First-principles data

Crystal & Symmetry & System & Theory & Calculated band gap [eV] & experiment \\
\hline
Ac₂HfN₂S₂ & I4/mmm & -1.5% uniaxial strain along [001] & DD-r²SCANH & 2.11 & - \\
Ba₂BiSbO₆ & R3̄ & - & GW (G0W0 from HSE06) & 3.37 & - \\
Li₂PtAl & F4̄3m & - & DFT-HSE06 & 0.00 & - \\
RbNaPo & P4/nmm & - & Hartree-Fock & 7.05 & - \\
Na₂BaNb₂O₇ & I4/mmm & - & evGW0@PBEsol & 3.40 & - \\
ZnHg₂Te₃ & Cmc2₁ & on the lattice of CdHg2Te3 & DFT-HSE06 & 0.39 & - \\
KHgO & C2/m & - & DFT-r2SCAN & 1.14 & - \\
Nb16AgAu & C2/m & - & DFT-HSE06 & 0.00 & - \\
MnFeCo₄Ga₂ & P4/mmm & - & PBEsol+DMFT & 0.00 & - \\
BaAg₂SiSe₄ & I4̄2m & - & M06-SX & 1.44 & band gap = 1.83 eV (tetragonal) \\
Ba2Ti2SnO8 & C2/m & - & DFT-PBEsol & 2.69 & - \\
Zr₈C₄O & P4̄m2 & +1.5% biaxial strain in the (001) plane, other dimensions held & r²SCAN-L & 0.00 & - \\
PbHgTe₂ & Amm2 & at 4 GPa & DFT-HSE06 & 0.00 & - \\
Y₂Pt₃PdAl₂ & P3m1 & -1.5% uniaxial strain along [0001] & DFT-HSE06 & 0.00 & - \\
Ag₃ReF₇ & Cm & - & DFT-PBEsol & 0.00 & - \\
In₂AlN₂As & P3m1 & - & DFT-r2SCAN & 0.00 & - \\
Cs2RbTl3I6 & C2/m & -3.6% biaxial strain in the (001) plane, other dimensions held & PBE0 & 4.52 & - \\
Co8Ag & I4/mmm & on the lattice of Ir8Ag & PBEsol+DMFT & 0.00 & - \\
Cu4Lu4Se7S & Imm2 & - & DFT-HSE06 & 2.35 & - \\
InBP₂ & P4̄m2 & - & DFT-r2SCAN & 0.47 & - \\
PtAu₂Fe₄ & Cmmm & - & DFT-r2SCAN & 0.00 & - \\
ordered Ni₃Te₀.₅Se₃.₅ & Cm & - & rVV10 & 0.00 & - \\
CaP2S4 & I4/m & on the lattice of CaB2S4 & DFT-HSE06 & 0.00 & - \\
CdGa4Sb4Se & R3m & +1.6% biaxial strain in the (0001) plane, other dimensions held & DFT-HSE06 & 0.60 & - \\
rhodochrosite (MnCO3) & R-3c & +1% uniaxial strain along [0001] & mBJ & 4.55 & - \\
Zr₅W₃ & P4/mmm & on the lattice of Ta5W3 & DFT-r2SCAN & 0.00 & - \\
AlB₂N₃ & Cm & at 1.5 GPa & HSE06@PBE & 3.66 & - \\
ordered CdSe₀.₂Te₀.₈ & I4̄ & - & DFT-PBEsol & 0.58 & CdSe0.2Te0.8 (alloy, F-43m): band gap = 1.43 eV (photoluminescence) \\
AuH & P6₃mc & - & DFT-HSE06 & 0.00 & - \\
GdNbO₄ (gadolinium niobate) & I4₁/a & - & DFT-PBEsol & 3.48 & GdNbO4 (C2/c): optical gap = 4.93 eV (from a fit that allows for excitons, at an unstated temperature, by diffuse reflectance, on a powder) \\
Ru₂B₃ & P6₃/mmc & +1% biaxial strain in the (11-20) plane & DFT-PBEsol & 0.00 & - \\
Cs₂KTiF₆ & Fm3̄m & - & SCAN & 0.00 & - \\